Calculated properties

orthorhombic SiO$_2$ [Pna2$_1$], +0.75% shear strain between [100] and [010] by PBE → m$_e$* 0.55 m_e; vs measured: SiO2 (amorphous): electron mass = 0.5 m_e (film, tunnelling effective mass, thermally grown thin oxide, Fowler-Nordheim tunnelling)
cubic AlF$_3$ [Pm$\bar{3}$m], started as R32 by PW91 → cell volume per atom 12.1 A^3/atom; vs measured: AlF3 (R-3c): volume = 10.90 Å³/atom (diffraction)
L12 Ag3Mg [Pm-3m] by PBE → isotropically averaged Drude plasma energy 8.657 eV, direction-averaged ρλ 8.716 10⁻¹⁶ Ω m², ν$_H$ 0.343, polycrystalline longitudinal sound velocity 3.780 km s⁻¹, transverse acoustic velocity v$_T$ in polycrystalline form 1.849 km s⁻¹, θ$_D$ from elastic constants 235.8 K
tetragonal Li$_2$TaNbO$_6$ [P4/m], at 4 GPa by MACE-MPA-0 (machine-learned potential) → cell volume per atom 11.4 A^3/atom
hexagonal KS [P$\bar{6}$2m] by SCAN → cell volume per atom 29.9 A^3/atom
Mo3VS8 [P-6m2] by LDA → average DOS within approximately ±0.4 eV of the Fermi level 0.207 states/eV per atom, largest on-site spin moment 0.000 μB
cubic ZrO$_2$ [Fm$\bar{3}$m], at 6 GPa by PBEsol → m$_e$* 0.77 m_e
tetragonal Fe$_2$Ni$_3$ [I4/mmm] by PET-OMat-S (machine-learned potential) → formation energy per atom 0.02 eV atom⁻¹